First-principles data

DFT-HSE06 gives Mg2La2Sb2O in I4/mmm a D(E) averaged from about 0.2 eV below to about 0.2 eV above E_F of 0.459 states/eV per atom, a Voigt–Reuss–Hill shear modulus of 44.55 GPa, an E_VRH of 111.0 GPa, a C11 of 116.2 GPa, a C12 of 62.65 GPa and a C13 of 37.90 GPa.
DFT-PBE gives Mn₁₆AlGe₁₂ in #8 a unit-cell parameter a of 8.776 Å, a unit cell dimension b of 12.29 Å, a cell parameter along the c axis of 8.384 Å and a β angle of the conventional unit cell of 118.0 deg.
DFT-r2SCAN gives YRuPO in #129 ((001) biaxial strain, ε = -0.5%) a D(E) averaged from about 0.2 eV below to about 0.2 eV above E_F of 0.278 states/eV per atom, a strain energy of 0.701 meV/atom and a direction-averaged in-plane stress σ_ip (positive for tension) of -1.396 GPa.
DFT-PBEsol predicts that Al₇P₂AsSb₄ in #160 has a reciprocal of the direction-averaged inverse hole effective mass of 0.255 mₑ.
DFT-PBEsol gives VCoNiSi₃ in #160 a median photon energy of the optical transitions of 2.291 eV.
DFT (LDA) predicts that Ga₅Al₂P₄Sb₃ in #160 has a calculated energy band gap of 0.00 eV.
SevenNet-l3i5+D3(BJ) (machine-learned potential) predicts that C₃H₅As₃O₈ in #36 has a minimum optical phonon frequency ω_min at the Γ point (imaginary modes negative) of 46.07 cm⁻¹.
DFT-PBEsol gives CsYHgSe₃ in #63 (+1.5% [010] uniaxial strain) a reciprocal of the direction-averaged inverse hole effective mass of 0.394 mₑ, a strain energy of 0.557 meV/atom and a uniaxial stress (+ tensile, − compressive) of 0.422 GPa.
r2SCAN+D3(BJ) gives CdI2-type hafnium disulfide (+1% [0001] uniaxial strain) a conduction-band effective mass of 0.61 mₑ.
r2SCAN+rVV10 predicts that 2H-TaS2 in P63/mmc has a D(E) averaged from about 0.4 eV below to about 0.4 eV above E_F of 0.603 states/eV per atom and a ΔE relative to Fmm2 of -3.22 meV/atom.
LDA (VWN) predicts that TiVSn₂S₈ in #164 ((0001) biaxial strain, ε = -3.6%) has a total magnetic moment per atom of 0.08 μ_B/atom.
DFT-r2SCAN gives GdScSi in #139 ((001) biaxial strain, ε = +1.5%) a calculated energy band gap of 0.00 eV.
DFT-r2SCAN predicts that ScGaInAlN₄ in #6 has a Voigt–Reuss–Hill shear modulus of 71.34 GPa, an E_VRH of 187.7 GPa, a Poisson's ratio (Voigt–Reuss–Hill average) of 0.316, a v_L (polycrystal) of 7.244 km/s and a polycrystalline shear wave velocity of 3.760 km/s.
rVV10 gives C3H5NTe2 in P-1 (at 4 GPa) a conduction-band effective mass of 0.90 mₑ.
vdW-DF-cx predicts that TiNbSb in I4mm has an elastic-constant Debye temperature T_D of 401.2 K.
DFT-PBEsol gives beta-MnO2 in P42/mnm (-0.75% biaxial strain in the (001) plane) a D(E) averaged from about 0.2 eV below to about 0.2 eV above E_F of 0.236 states/eV per atom, a maximum site-projected spin moment of 2.130 μB, a strain energy of 1.414 meV/atom and a direction-averaged in-plane stress σ_ip (positive for tension) of -3.455 GPa. In experiments on unstrained MnO2 (rutile, P42/mnm), the ordered moment is 2.34 μB (for Mn, neutron scattering).
rev-vdW-DF2 gives Sn₃TiS₄Se₄ in #10 an atomic volume of 23.7 Å³/atom.
DFT-PBEsol predicts that Gd₆GeTe₃Se₂ in #12 (remark: not the ground state) has a v_L (polycrystal) of 3.823 km/s, a polycrystalline shear wave velocity of 2.207 km/s and an elastic-constant Debye temperature T_D of 244.1 K.
SCAN gives Cu₂Al₃ in #164 (+0.8% [1-100] uniaxial strain) a D(E) averaged from about 0.2 eV below to about 0.2 eV above E_F of 0.240 states/eV per atom.
DFT-HSE06 gives K₂CdSnI₆ in #146 ((0001) biaxial strain, ε = +2%) a conduction-band effective mass of 0.35 mₑ.
PET-OMat-S (machine-learned potential) predicts that Ir₃Ru₂ in #139 has a ΔH_f of -0.03 eV per atom.
DFT (LDA) predicts that Mo₂TaSe₂Te₄ in #156 (remark: doubtful: it includes the strain energy of another functional's geometry) has a ΔH_f of -0.46 eV per atom.
DFT (LDA) predicts that ScAl₆GaN₈ in #156 has a calculated smallest direct gap of 3.063 eV.
OFR2 predicts that Ti₂VSSe₅ in #156 (applied [11-20]–[1-100] shear of +4.5%) has a total magnetic moment per atom of 0.12 μ_B/atom.